Calculated properties

K3AgZn2F9 [P-3m1]
functional: DFT-r2SCAN
energy of formation: -2.55 eV per atom

C9H13Cl2CuN3 [P-1]
functional: r2SCAN+rVV10
electrons per atom (filled shells, N 2p): 3.6
band centre from the valence band top (filled shells, N 2p): -5.38 eV
electrons per atom (filled shells, H 1s): 0.6
band centre from the valence band top (filled shells, H 1s): -6.02 eV
electrons per atom (filled shells, Cu 3d): 9.3
band centre from the valence band top (filled shells, Cu 3d): -2.27 eV

TlMgIn2Br5 [Cmc21, no. 36]
functional: r2SCAN+rVV10
field gradient Vzz (Tl): -10.2 ×10²¹ V/m²
field gradient's asymmetry (Tl): 0.22
field gradient Vzz (Mg): -0.55 ×10²¹ V/m²
field gradient's asymmetry (Mg): 0.31
quadrupole coupling size (Mg): 2.66 MHz
highest NQR line (Mg): 0.784 MHz

ScTiTa2C4 [P2/m]
functional: DFT-r2SCAN
unscreened plasma energy of free electrons: 5.26 eV
lowest plasmon: 22.44 eV
sunlight absorbed by an opaque piece: 52 %
daylight through a 10 nm film: 30 %
width of hyperbolic range: 0.00 eV
mean interband ε2 from 800 to 2500 nm: 8.2

GdBe13 [Fm-3c]
functional: DFT-r2SCAN
log moment slope with log volume: 0.05
hydrostatic bulk modulus: 112 GPa

Zr2AuO [Cmcm, no. 63]
functional: DFT-r2SCAN
nearest neighbours (Zr–O): 2.25 Å
nearest neighbours (Au–Au): 2.76 Å

Nb14MoZn [P4/mmm, no. 123]
functional: DFT-r2SCAN
states at the Fermi level: 1.07 per eV per atom

KCdSbBr6 [P312, no. 149]
functional: r2SCAN+rVV10 shifted to the HSE06 gap
refractive index at long wavelengths: 2.04
electronic permittivity: 4.17
refractive index at 589 nm: 2.15
birefringence at long wavelengths: 0.031
birefringence at 589 nm: 0.040
Abbe number: 13

TlMoO2(PO4) [Fddd, no. 70]
functional: DFT-r2SCAN
nearest neighbours (P–O): 1.52 Å
nearest neighbours (Mo–O): 1.70 Å
nearest neighbours (Tl–O): 2.87 Å

TaNbVMo [Imm2]
functional: DFT-r2SCAN
interband ε2 (0.5 eV): 86
interband ε2 (0.75 eV): 65
interband ε2 (1 eV): 49
interband ε2 (1.25 eV): 38
interband ε2 (1.5 eV): 28
interband ε2 (2 eV): 24

TiCu4ZnAl2 [P4/mmm]
functional: DFT-r2SCAN
absorption of a small sphere in water (400 to 700 nm): 14 μm²/μm³
absorption of a small sphere in water (700 to 1350 nm): 5.2 μm²/μm³

Cs4Cr2S5 [P-1, no. 2]
functional: r2SCAN+rVV10
mean Bader charge (Cs): 0.79 e
mean Bader charge (Cr): 1.28 e
mean Bader charge (S): -1.15 e

Zn4MnSe5 [Cm, no. 8]
functional: DFT-r2SCAN
hole mass (at 4° from [10−1]): 0.54 m_e
hole mass (at 21° from the normal to the ab plane): 0.97 m_e
hole mass (along b): 2.3 m_e

RhPtSb [F-43m, no. 216]
functional: DFT-r2SCAN
states at the Fermi level per eV per atom of its element (Rh 4d): 1.18
states at the Fermi level per eV per atom of its element (Pt 5d): 0.53
states at the Fermi level per eV per atom of its element (Sb 5s): 0.041
states at the Fermi level per eV per atom of its element (Sb 5p): 0.47

BaNpVO6 [P312, no. 149]
functional: DFT-r2SCAN
energy above hull: 135 meV/atom
cohesive energy: 6.14 eV/atom
density: 6.08 g/cm³
formation energy with spin-orbit coupling: -3.050 eV/atom

FeZrBr7 [Pc, no. 7]
functional: r2SCAN+U+rVV10
electron mass (along b): 11 m_e

C26H36N2O4 [P-1]
functional: r2SCAN+rVV10
electrons per atom (filled shells, N 2p): 3.5
band centre from the valence band top (filled shells, N 2p): -4.14 eV

HfTe3 [Cmcm, no. 63]
functional: r2SCAN+rVV10
wavelength (dip in reflectance): 450 nm
reflectance (dip in reflectance): 30 %

Rb2U3MoO12 [C2/m, no. 12]
functional: DFT-HSE06
theoretical band gap: 1.23 eV

CdO [P63/mmc, no. 194]
functional: DFT-r2SCAN
gap slope with pressure: 6.6 meV/GPa
theoretical gap slope with log volume: -0.79 eV
theoretical least direct gap slope with log volume: -0.84 eV
hydrostatic bulk modulus: 120 GPa
experimental value: CdO (Fm-3m): bulk modulus = 147 GPa (powder, high-pressure X-ray diffraction)

Sc5Ru4Hg [P4/mmm]
functional: DFT-r2SCAN
colour CIELAB (L*): 72
colour CIELAB (a*): -3
colour CIELAB (b*): 3
colour CIELAB (C*): 4

ZrPt9Zn2 [P4/mmm, no. 123]
functional: DFT-r2SCAN
absorption of a small sphere in water (400 to 700 nm): 9.5 μm²/μm³
absorption of a small sphere in water (700 to 1350 nm): 4.8 μm²/μm³

Y2MnPt3Al4 [P-4m2, no. 115]
functional: DFT-r2SCAN
electrons per atom (filled shells, Y 4d): 2.0
band centre from the Fermi level (filled shells, Y 4d): -2.46 eV
electrons per atom (filled shells, Mn 3d): 5.6
band centre from the Fermi level (filled shells, Mn 3d): -3.06 eV
electrons per atom (filled shells, Pt 5d): 9.0
band centre from the Fermi level (filled shells, Pt 5d): -3.99 eV

CoPtCuGa [F-43m]
functional: DFT-r2SCAN
sizes of spin moments (with spin-orbit coupling, Co): 1.66 μB